Calculated properties

Within PBE, a Bi dopant on a Mn site in Rb2MnS2 (space group Ibam, no. 72) (site fraction 1/6) (remark: not the ground state) is found to have a substitutional energy of 1.9 eV.

a (110)-oriented zinc-blende SnGe surface (H-capped slab of thickness 6.6 Å) was studied in PBE, where its E_vac − E_CBM equals 3.8 eV.

Within PET-MAD-S 1.6 (machine-learned potential), Bi3Se4 (space group R-3m, no. 166) (remark: doubtful: it includes the strain energy of another functional's geometry) is found to have a formation energy per atom of -0.3 eV atom⁻¹. Measurements on it find a formation enthalpy of -204.5 kJ/mol (powder, 298 K, EMF of concentration cells).

AsPI6 (space group R3, no. 146) was studied in LDA, where its bulk modulus B equals 19 GPa.

Within r2SCAN, Pb2STe (space group Pmm2, no. 25) is found to have a V/N of 32 Å³ per atom.

Within HSE06@PBE, A-type Y2O3 (space group P-3m1, no. 164) (ε_biaxial = +1%, strain plane (0001)) is found to have a calculated largest gap near EF of 5.828 eV and a calculated E_gap (HOMO-LUMO) of 5.828 eV. When unstrained Y2O3 (Ia-3) is measured, the band gap is 5.6 eV (approximate).

BaLu2Zr (space group P-6m2) was studied in PBE, where its density of states within about 0.2 eV of the Fermi energy equals 1.184 states/eV per atom.

Within PBEsol, a (010)-oriented Ga2AsP surface (space group Cm, no. 8) (17.6 Å slab) is found to have an E_vac − E_CBM of 3.9 eV.

a (100)-oriented InGaTe5 surface (space group I-4, no. 82) (15.9 Å slab) was studied in HSE06@PBE, where its E_vac − E_CBM equals 4.2 eV.

Within PBEsol, an Al dopant on a Bi site in hexagonal antiperovskite BiBa3N (x_Al = 16.7%) is found to have a length of lattice vector a of 7.598 Å, a c-axis length of 6.651 Å, a ⟨d⟩ from the doped site to its 12 NNs of 3.933 Å and a ΔV_atom/V_atom of 0.239 %.

The (001) surface plane of cassiterite (SnO2) (9.7 Å slab) was studied in SevenNet-l3i5 (machine-learned potential), where its surface formation energy equals 1.7 J m⁻².

Within PBE, a (010)-oriented InAlO3 surface (space group Cc, no. 9) (12.1 Å slab) is found to have an ionization potential (IP) of 6.5 eV.

FeCoNi2 (space group Cm, no. 8) was studied in PBEsol, where its density of states within about 0.4 eV of the Fermi energy equals 1.256 states/eV per atom, its spin polarisation of the electronic states near the Fermi level equals -48.45 % and its maximum spin magnetic moment on a single atom equals 2.329 μ_B.

Within r2SCAN, a (001)-oriented TaNi3 surface (space group Pmmn, no. 59) (4.5 Å slab) is found to have a surface formation energy of 2.8 J m⁻².

Within MS2, LuScGa2O6 (space group P-3m1) is found to have a calculated band gap of 2.8 eV.

CuAlSi2O6 (space group C2/c, no. 15) was studied in B3LYP, where its calculated largest gap near EF equals 4.709 eV and its calculated E_gap (HOMO-LUMO) equals 4.709 eV.

Within r2SCANh, a Ga dopant on a Pb site (site 3 of 5) in Pb5Zr3Ti2O15 (space group Cm, no. 8) (site fraction 1/5) is found to have a calculated E_gap (HOMO-LUMO) of 1.666 eV, a total spin moment ms of the cell of 1 μ_B and a maximum spin magnetic moment on a single atom of 0.156 μ_B.

Within PBE, the (010) surface of NaLiO8Cl2 (space group Amm2) (10.2 Å film) is found to have an ionization potential (IP) of 7.6 eV.

Within LDA, Pb2ZrTiO6 (space group Amm2, no. 38) is found to have an effective mass of electrons of 0.33 m_e.

a (11-20)-oriented WMoN2 surface (space group P-6m2, no. 187) (7.1 Å slab) was studied in PBE (remark: doubtful: it includes the strain energy of another functional's geometry), where its surface formation energy equals 1.9 J m⁻².

Within MACE-MPA-0 (machine-learned potential), PdTe2 (space group Pa-3, no. 205) is found to have a V/N of 25 Å³ per atom. As measured, PdTe2 (P-3m1) has a volume of 23.90 Å³/atom (113 K, diffraction).

a (100)-oriented GeSi2N4 surface (space group P21/m, no. 11) (13.5 Å slab) was studied in PBE, where its ionization potential (IP) equals 6.8 eV.

Within r2SCAN, a (11-20)-oriented TiTaRu4Al2 surface (space group R-3m, no. 166) (10.7 Å slab) is found to have a WF of 4.6 eV.

Within PW91, a (10-10)-oriented Hf3As2S3 surface (space group P-62m, no. 189) (18.6 Å slab) (remark: doubtful: it includes the strain energy of another functional's geometry) is found to have a surface formation energy of 1.4 J m⁻².

Within PBEsol+D3, a (111)-oriented AuGa2 surface (space group Fm-3m, no. 225) (14.1 Å slab) is found to have a WF of 4.3 eV.

a (0001)-oriented α-quartz SiO2 surface (9.2 Å slab) was studied in PBE, where its ionization potential (IP) equals 8.4 eV. When SiO2 (amorphous) is measured, the ionisation energy is 9.4 eV.

Within PET-OMat-S (machine-learned potential), a (100)-oriented Mn2As surface (space group P4/nmm, no. 129) (8.9 Å slab) is found to have a surface formation energy of 1.3 J m⁻².

Within PBE, the (110) surface of Co2Cu (space group I4/mmm) (7.2 Å film) is found to have a WF of 4.7 eV.

An O dopant on a N site (site 2 of 7) in Sc2In3Al2N7 (space group R3m, no. 160) (x_O = 4.76%) was studied in r2SCAN, where its length of lattice vector a equals 3.152 Å, its c-axis length equals 54.24 Å, its ⟨d⟩ from the doped site to its 6 NNs equals 2.291 Å and its ΔV_atom/V_atom equals 0.320 %.

Within PBE+D4, a (110)-oriented CsCl-type KCl surface (13.6 Å slab) is found to have an ionization potential (IP) of 5.6 eV. Measurements on KCl (Fm-3m) find an ionisation energy of 8.72 eV (photoelectric threshold).

Within vdW-DF, a sheet of MoSn2S6 (space group C2/m, no. 12) (1L) (remark: doubtful: the cells may differ in a second way, such as a distortion that only some of them made, so their differences needn't come from the stated change) is found to have a WF of 6.0 eV.

Within PBE, a (11-20) film of KCaCO3F (about 8 Å thick, with S for the outermost O) is found to have an E_vac − E_CBM of 2.0 eV.